With r2SCAN+D3(BJ), we obtain for kawazulite (Bi2Te2Se) an a of 4.303 angstrom and a lattice parameter c of 30.99 angstrom. Experiment gives it a = 4.28, c = 29.86 Å (tetradymite type, hexagonal axes).
With MVS, we obtain for a neutral Pt vacancy in Ba2PtPdGa6 (space group R-3m) (40-atom cell) a D(E) averaged from about 0.4 eV below to about 0.4 eV above EF of 0.313 states/eV per atom.
With DFT (r2SCAN), we obtain for cubic Ba2YbReO6 (space group Fm-3m, No. 225) an a of 8.335 angstrom.
With hybrid DFT (HSE06), we obtain for the (11-20) surface of In5P4As (space group R-3m) (5.8 Å film) a D(E) averaged from about 0.2 eV below to about 0.2 eV above EF of 0.463 states/eV per atom.
With hybrid DFT (HSE06), we obtain for Mg substituting for Ag in AgAuGa2Se4 (space group I-4) (1 in 5) a calculated largest Eg near the Fermi energy of 0.781 eV and a calculated HOMO-LUMO gap of 0.000 eV.
Calculations on triclinic MnSnSe4 (space group P-1, No. 2) with BEEF-vdW yield a total magnetic moment per atom of 0.47 Bohr magnetons per atom.
With DFT (PBEsol), we obtain for tetragonal Co2Pt3 (space group I4/mmm, No. 139) a bulk modulus B of 260 GPa.
With hybrid DFT (HSE06), we obtain for the (101) surface of Cu2ZnI4 (space group I-42m) (21.3 Å film) a calculated direct band gap of 3.233 eV. As measured, Cu2ZnI4 (I-42m) has a band gap of 3.1 eV (film, optical absorption).
With BEEF-vdW, we obtain for a neutral Mn vacancy (site 2 of 2) in Mn2FeCo (space group I-4m2) (32-atom cell) (remark: doubtful) a D(E) averaged from about 0.4 eV below to about 0.4 eV above EF of 1.169 states/eV per atom, a spin polarisation of the electronic states near the Fermi level of 6.38 %, a total spin magnetic moment of the cell of 8.956 μB and a maximum site-projected spin moment of 2.050 μB.
With hybrid DFT (HSE06), we obtain for the (11-20) face of trigonal MgCrF6 (space group P312, No. 149) (d_slab = 9.6 Å) a calculated band gap of 0.38 eV.
With DFT (r2SCAN), we obtain for a neutral Ti vacancy (12-fold site) in Ti5V8 (space group R-3m) (52-atom cell) an average outward movement of the atoms coordinating the defect site of -0.068 angstrom and a maximum host-atom displacement of 0.247 angstrom.
Calculations on the (101) face of tetragonal MgHf2Ir3 (space group P4/mmm, No. 123) (d_slab = 12.0 Å) with DFT-LDA (remark: doubtful: it includes the strain energy of another functional's geometry) yield an E_surf of 2.86 J m⁻².
With DFT (r2SCAN), we obtain for the (100) surface of IrCo (space group Pnma) (9.1 Å film) an E_surf of 2.44 J m⁻².
Calculations on Al substituting for Zn in BeZnS2 (space group Pna21) (1 in 8) with DFT (r2SCAN) yield an energy of substitution of 1.90 eV.
Calculations on the (0001) face of rhombohedral Rh (space group R-3m, No. 166) (d_slab = 6.5 Å) with rMS-RPBEl (remark: doubtful: it includes the strain energy of another functional's geometry) yield an E_surf of 2.05 J m⁻².
With optPBE-vdW, we obtain for hexagonal Ba3MnN3 (space group P63/m, No. 176) a total magnetic moment per atom of 0.13 Bohr magnetons per atom.
Calculations on a 2D slab of monoclinic HfSn3S5Se3 (space group Pm, No. 6) (1-layer slab) with HSE06+D3 yield a calculated band gap of 1.13 eV.
With DFT (r2SCAN), we obtain for a neutral Co vacancy in cubic NpCo2 (space group Fd-3m, No. 227) (supercell size: 24 atoms) (remark: doubtful) a D(E) averaged from about 0.4 eV below to about 0.4 eV above EF of 1.525 states/eV per atom, a spin polarisation of the electronic states near the Fermi level of 47.08 %, a total spin magnetic moment of the cell of 14.83 μB and a maximum site-projected spin moment of 3.515 μB.
Calculations on neutral Sn on the Si site in tetragonal SnGe2SiSe8 (space group P-4, No. 81) (48-atom cell, chemical potentials of the pure elements) with TM (remark: doubtful: it includes the strain energy of another functional's geometry) yield a defect formation enthalpy ΔHf of 0.24 eV.
Calculations on monoclinic TaNbCr2Mo8 (space group C2/m, No. 12) with N12 yield a D(E) averaged from about 0.4 eV below to about 0.4 eV above EF of 0.644 states/eV per atom.
With hybrid DFT (HSE06), we obtain for neutral Mg on the Y site in hexagonal Mg3YZn3 (space group P63/m, No. 176) (28-atom cell, chemical potentials of the pure elements) (remark: doubtful: it includes the strain energy of another functional's geometry) a defect formation enthalpy ΔHf of 0.99 eV.
Calculations on a neutral Ge vacancy (site 2 of 2) in tetragonal BaLaRu2Ge2 (space group P4mm, No. 99) (24-atom cell, chemical potentials of the pure elements) with MS-B86bl (remark: doubtful: it includes the strain energy of another functional's geometry) yield a defect formation enthalpy ΔHf of 3.67 eV.
Calculations on a neutral In vacancy (site 1 of 3) in rhombohedral In5GaN6 (space group R3, No. 146) (supercell size: 24 atoms) with WC yield a calculated HOMO-LUMO gap of 0.060 eV.
With vdW-DF3-opt2, we obtain for a neutral C vacancy in hexagonal Zr4C2SiSn (space group P-6m2, No. 187) (supercell size: 32 atoms) a D(E) averaged from about 0.4 eV below to about 0.4 eV above EF of 0.461 states/eV per atom.